crystal  symmetry  experiment  method  Reuss bulk modulus at 300 K by r2SCAN+U [GPa]
Pt2TiO6  Pbcn, no. 60  -  r2SCAN+U, Reuss's bound at 300 K  227.7
Mo2Si2O7  C2/m, no. 12  -  r2SCAN+U, Reuss's bound at 300 K  172.4
Mg3VO4  P2/c, no. 13  -  r2SCAN+U, Reuss's bound at 300 K  162.6
rhombohedral CuScO2  -  -  r2SCAN+U, Reuss's bound at 300 K  137.9
MgNiO2  R-3m, no. 166  -  r2SCAN+U, Reuss's bound at 300 K  179.3
Li7V2O6F3  C2/m, no. 12  -  r2SCAN+U, Reuss's bound at 300 K  88.3
CaMn4O5  R-3m, no. 166  -  r2SCAN+U, Reuss's bound at 300 K  142.2
Er2Mo2O7  I41/a, no. 88  -  r2SCAN+U, Reuss's bound at 300 K  193.1
MnTiO4  Cmmm, no. 65  -  r2SCAN+U, Reuss's bound at 300 K  227.8
MoBO4  I41/amd, no. 141  -  r2SCAN+U, Reuss's bound at 300 K  239.1
FeCrO3  R3c  -  r2SCAN+U, Reuss's bound at 300 K  215.7
MgAl2TiO6  R3, no. 146  -  r2SCAN+U, Reuss's bound at 300 K  206.9
2H delafossite CuAlO2  -  CuAlO2 (R-3m): bulk modulus 200 GPa (high-pressure X-ray diffraction)  r2SCAN+U, Reuss's bound at 300 K  171.7
perovskite CaMnO3  Pnma, no. 62  bulk modulus 171 GPa (orthorhombic perovskite, powder, angle-dispersive XRD under pressure)  r2SCAN+U, Reuss's bound at 300 K  184.2
Mn2TiO6  P-31m, no. 162  -  r2SCAN+U, Reuss's bound at 300 K  232.2